Simulation summary

L21 Pd₂HfAl | r2SCAN, corrected for spin-orbit coupling | ΔHf -0.83 eV per atom
inverse spinel copper(II) ferrite (space group Imma, No. 74) | GGA-PBE | average volume per atom 10.7 A^3/atom
KSi₂P₃ (space group C2/c, No. 15), on the r2SCAN structure | B3LYP | theoretical minimum direct band gap 2.34 eV
Sr₂SnSe₅ (space group P2₁2₁2, No. 18) | HSEsol | ΔHf -1.34 eV per atom
rock-salt yttrium monoantimonide (space group Fm-3m, No. 225) | GGA-PBE | lattice constant a 6.205 Å; vs lab value: a = 6.165 Å (diffraction)
gold | HSE | characteristic Debye temperature Θ 146 K; vs lab value: Debye temperature = 165 K (fcc, 0 K, calorimetric)
C15 ScAl₂ (space group Fd-3m, No. 227) | HSE06+D3 | average volume per atom 17.2 A^3/atom
Bi2Mo2O9 (space group P21/c) | r2SCAN+D4 | highest vibrational frequency at Γ including longitudinal-transverse optical splitting 927 cm⁻¹
cubic Laves phase TaCo₂ | revPBE+D3 | ΔHf -0.26 eV per atom
CsTi3Bi5 (space group P6/mmm) | GGA-PBE | net magnetic moment μ 0.00 μB per atom
orthorhombic tritantalum pentanitride, on the r2SCAN structure | HSE | theoretical band gap Eg 2.23 eV
cobalt triantimonide (space group Im-3, No. 204) | AM05 | lattice constant a 8.975 Å; vs lab value: a = 9.035 Å (skutterudite, 298 K)
calcium magnesium disilicate diopside | HSEsol | low-frequency dielectric constant 8.0; vs lab value: static permittivity = 10 (diopside)
rock-salt LaS (space group Fm-3m) | MS2 | shear modulus (isotropic average) 41.5 GPa | E_iso 107 GPa | isotropic transverse contraction ratio 0.293 | elastic modulus C11 210 GPa | elastic modulus C12 24.8 GPa | elastic modulus C13 24.8 GPa
barium nickel tantalate (space group P-3m1, No. 164) | HSEsol (remark: of the electrons alone, at long wavelengths) | RI 2.10 | Δn 0.0123
YCd₄O(BO₃)₃ (space group Cm, No. 8), on the r2SCAN structure | G0W0@r2SCAN | theoretical band gap Eg 4.35 eV